{"compound": "rhombohedral CdHg2S2Se", "space_group": "R3m, No. 160", "method": "BEEF-vdW", "calculated band gap [eV]": 0.00}
{"compound": "Ca4AuCu", "space_group": "I422", "system": "+2% biaxial strain in the (001) plane", "method": "r2SCAN meta-GGA", "lowest optical phonon at the zone centre (negative if imaginary) [cm⁻¹]": -49.81}
{"compound": "SrCuH3", "space_group": "Cmc21", "system": "at 5 GPa", "method": "r2SCAN meta-GGA", "static dielectric constant": 10.7}
{"compound": "Re2CoGa", "space_group": "F-43m", "method": "r2SCAN meta-GGA", "lowest optical phonon at the zone centre (negative if imaginary) [cm⁻¹]": 145.2}
{"compound": "orthorhombic Ca2RhNiZn", "space_group": "Imm2, No. 44", "system": "pressurized to 6 GPa", "method": "r2SCAN meta-GGA", "volume [Å³ per atom]": 18.1}
{"compound": "monoclinic SiAs", "system": "pressurized to 3 GPa", "method": "PET-OMat-S+D3(BJ) (machine-learned potential)", "remark": "without LO-TO splitting", "highest zone-center phonon [cm⁻¹]": 517}
{"compound": "cubic TiOsCoGa", "space_group": "F-43m, No. 216", "method": "r2SCAN meta-GGA", "lowest optical phonon at the zone centre (negative if imaginary) [cm⁻¹]": 213.0}
{"compound": "rhombohedral LaAg2Zn", "space_group": "R-3m, No. 166", "method": "GGA-PBEsol", "elastic Debye temperature [K]": 212.7}
{"compound": "orthorhombic CuTlSSe", "space_group": "I212121, No. 24", "method": "PET-MAD-S 1.6 (machine-learned potential)", "bulk modulus [GPa]": 62}
{"compound": "orthorhombic WMoIrCu", "space_group": "Pmmm, No. 47", "method": "r2SCAN meta-GGA", "remark": "without LO-TO splitting", "highest zone-center phonon [cm⁻¹]": 234}
{"compound": "cubic Mo", "space_group": "Im-3m, No. 229", "system": "+1% strain along [110], no Poisson relaxation", "method": "DFT-LDA", "density of states within about 0.2 eV of the Fermi level [states/eV per atom]": 0.629, "mean Fermi velocity [10⁵ m/s]": 8.068, "Drude plasma energy (mean over directions) [eV]": 8.943, "resistivity times mean free path, ρλ (mean over directions) [10⁻¹⁶ Ω m²]": 5.789, "energy relative to the unstrained cell [meV/atom]": 1.962, "uniaxial stress, positive in tension [GPa]": 4.521, "lab value": "Mo (Im-3m): product of resistivity and mean free path 7.7 10⁻¹⁶ Ω m² (film, 295 K, by Fuchs' model, Fuchs-Sondheimer fit of resistivity against thickness); unstrained Mo (Im-3m): plasma energy 7.2 eV (295 K, Drude fit)"}
{"compound": "Sr2PbSnO6", "space_group": "P21/c", "method": "MS1", "electron effective mass [electron masses]": 0.48}
{"compound": "Ge9C", "space_group": "R3m", "system": "-1.6% uniaxial strain along [0001]", "method": "r2SCAN+rVV10", "calculated band gap [eV]": 0.00}
{"compound": "monoclinic Ca3Ga2P4", "space_group": "C2/c, No. 15", "method": "DFT-LDA", "remark": "doubtful: it includes the strain energy of another functional's geometry", "formation energy [eV per atom]": -0.91}
{"compound": "YCoAl2", "space_group": "Cmcm", "method": "r2SCAN meta-GGA", "density [g/cm³]": 4.748, "mean distance to the nearest neighbour [Å]": 2.535, "lattice constant a [Å]": 4.006, "lattice constant b [Å]": 10.12, "lattice constant c [Å]": 6.964, "mean distance from the Co site to its 9 nearest neighbours [Å]": 2.626}
{"compound": "trigonal W2Mo2S7Se", "space_group": "P3m1, No. 156", "system": "under biaxial strain of +1.5% in the (0001) plane, other dimensions fixed", "method": "HSE06+D3(BJ)", "remark": "without LO-TO splitting", "highest zone-center phonon [cm⁻¹]": 494}